Calculated properties

* Na₂ZnGeO₄ in P-3m1, trigonal: PBEsol DOS within ~0.2 eV of EF 0.639 states/eV per atom
* KTlBr₂ in P-3m1, trigonal: PBEsol B0 18 GPa
* Au₂Cu₂InSb in I4mm, tetragonal: MACE-MPA-0 (machine-learned potential) E_f -0.06 eV per atom
* HfVO₄ in Cmmm, orthorhombic, +2.25% [001] uniaxial strain, lateral dimensions fixed: PET-OMat-S (machine-learned potential) ΔE vs. the undeformed cell 7.177 meV atom⁻¹, σ (uniaxial, tension positive) 8.829 GPa
* CeLaZn₄ in Imm2, orthorhombic: PBEsol length of lattice vector a 4.549 Å, lattice parameter b 7.327 Å, unit-cell parameter c 7.372 Å, ρ 7.306 g/cc, ⟨dNN⟩ 2.738 Å, shortest bond length from La to its first coordination sphere 3.087 Å
* Al₄TeSeS₂ in P3m1, trigonal, -1.5% [1-100] uniaxial strain: HSE06+D3(BJ) calculated bandgap energy 0.69 eV
* cubic cesium lead trichloride in Pm-3m, cubic: PET-OMat-S (machine-learned potential) shear modulus (VRH average) 9.38 GPa, aggregate Young's modulus Y (VRH) 24.62 GPa, elastic modulus C11 49.09 GPa, elastic modulus C12 8.40 GPa, elastic modulus C44 5.25 GPa, ν_VRH 0.313 [lab value: shear modulus 5.67 GPa (cubic perovskite, single crystal, 323 K, isotropic Hill average from single-crystal elastic constants, ultrasonic pulse), C44 5.04 GPa (by ultrasound), Poisson's ratio 0.373 (cubic perovskite, single crystal, 323 K, isotropic Hill average from single-crystal elastic constants, ultrasonic pulse)]
* indium(II) telluride-I, 4 GPa: PBE atomic volume 29.1 A^3/atom [lab value: InTe (Fm-3m) at ambient pressure: volume 29.22 Å³/atom (diffraction)]